First-principles data

With HSE06@PBE, we obtain for AlGa2N3 (space group Imm2, orthorhombic) a computed E_gap of 3.6 eV. When AlGa2N3 (alloy, P63mc) is measured, the band gap is 4.09 eV (film, photoluminescence peak).